Computed values

Formula & Symmetry & System & Method & Remark & Result & experiment \\
\hline
PtAgCu2 & P2/m & - & revTPSS & doubtful: it includes the strain energy of another functional's geometry & heat of formation 0.01 eV/atom & - \\
Na4ZnAs2 & R-3m & -0.8% biaxial strain in the (0001) plane & PET-MAD-S 1.6 (machine-learned potential) & without LO-TO splitting & highest phonon wavenumber at q = 0 (without LO–TO splitting) 339 1/cm & - \\
L12 Pt$_3$Ag & - & +1.6% strain applied along the [001] axis & r²SCAN & - & V/N 15.7 A^3/atom & unstrained Pt3Ag (Pm-3m): volume 14.83 Å³/atom (diffraction) \\
RuRhZnSn & F-43m & - & WC & - & D(E) averaged from about 0.2 eV below to about 0.2 eV above E$_F$ 0.308 states/eV per atom; average Fermi velocity 7.334 10⁵ m/s & - \\
Cd$_3$Hg$_3$Se$_2$TeS$_3$ & Cm & - & r²SCAN & doubtful: differences from other cells or methods may come from unequal k-meshes, smearings or other settings & highest zone-center phonon frequency of the computed cell 264.8 1/cm & - \\
Ti$_6$PdAg & Pm$\bar{3}$ & - & EAM (force field) & - & aggregate compressional wave velocity V$_P$ 4.640 km s⁻¹; polycrystalline transverse sound velocity 1.639 km s⁻¹; Debye temperature (elastic) 211.8 K & - \\
In$_6$P$_4$SbAs & Cm & (010) biaxial strain, ε = -1.5% & r²SCAN & without LO-TO splitting & highest phonon wavenumber at q = 0 (without LO–TO splitting) 331 1/cm & - \\
CsAg$_2$Cl$_3$ & Immm & - & GAM & - & bulk elastic modulus 23 GPa & - \\